First-principles data

| Formula | Symmetry | System | Functional | Remark | Result | experiment |
|---|---|---|---|---|---|---|
| Mg4Rh6CuAs6 | Im-3m | - | r2SCAN meta-GGA | - | bulk elastic modulus 124 GPa | - |
| monoclinic Cs3Sc8S12 | P2/m | - | r2SCAN+rVV10 | - | magnetization M 0.00 μB/atom | - |
| hexagonal Al4SiC4 | P63mc | - | HSE06 hybrid DFT | - | computed smallest valence-to-conduction band separation at the same k-point 2.25 eV; mass density 3.04 g/cc | smallest direct gap 3.2 eV (hexagonal wurtzite-type Al4SiC4, phase modulated spectroscopic ellipsometry), density 3.03 g/cm³ (hexagonal) |
| triclinic Sc2Si2Te3Se3 | P1 | - | r2SCAN meta-GGA | - | mass density 4.36 g/cc; decomposition energy (negative if stable) 44 meV per atom; atomisation energy per atom 4.18 eV per atom | - |
| Nb6AuBi | Cmcm | (010) surface | r2SCAN meta-GGA | on (010), next to Au | dissociative adsorption barrier of gas-phase H2O (r2SCAN) 1.71 eV; DFT-r2SCAN reaction barrier for H2O dissociation from the adsorbed molecular precursor 1.91 eV; r2SCAN TS energy for H2O dissociation relative to the gas-phase molecule and clean surface 1.71 eV | - |
| defect chalcopyrite cadmium aluminum sulfide | - | - | GW (G0W0 from r2SCAN) | - | computed band gap 4.66 eV | band gap 4.2 eV (tetragonal, approximate) |
| hexagonal Zr3N2Se2 | P63/mmc | - | r2SCAN meta-GGA | - | magnetization M 0.00 μB/atom | - |
| tetragonal CuZn2AlSe4 | I-42m | - | HSE06 hybrid DFT | - | atomic volume 22.6 Å³ per atom | - |